Computed values

V (space group Im-3m) / BLYP / volume 13.8 Å³/atom [measured: volume = 13.72 Å³/atom (diffraction)]
reedmergnerite (NaSi3BO8) / optB88-vdW / volume 11.4 Å³/atom [measured: volume = 11.33 Å³/atom (diffraction)]
rock-salt CdO / r2SCAN0 / volume 12.8 Å³/atom [measured: volume = 12.94 Å³/atom (diffraction)]
rock-salt SrO (space group Fm-3m) / rVV10 / volume 17.5 Å³/atom [measured: volume = 14.99 Å³/atom (diffraction)]
monticellite (MgCaSiO4) (space group Pnma) / r²SCAN / volume 12.1 Å³/atom [measured: volume = 12.24 Å³/atom (diffraction)]
CsGdHgSe3 (space group Cmcm) / PBE+D3 / volume 31.1 Å³/atom [measured: volume = 30.58 Å³/atom (153 K, diffraction)]
Cd3As2 (space group I41/acd) / r2SCANh / volume 25.9 Å³/atom [measured: volume = 25.36 Å³/atom (100 K, diffraction)]
ZnCs2Ge3Se8 (space group P212121) / optB88-vdW / volume 30.5 Å³/atom [measured: volume = 30.14 Å³/atom (293 K, diffraction)]
GdSi (space group Pnma) / vdW-DF2 / volume 23.9 Å³/atom [measured: volume = 22.12 Å³/atom (diffraction)]
BeLi2F4 (space group R-3) / revPBE+D3 / volume 11.1 Å³/atom [measured: volume = 10.82 Å³/atom (diffraction)]
C15 V2Ta (space group Fd-3m) / HSEsol / volume 14.4 Å³/atom [measured: volume = 15.29 Å³/atom (diffraction)]
Sn4As3 (space group R-3m) / AM05 / volume 24.6 Å³/atom [measured: volume = 24.76 Å³/atom (diffraction)]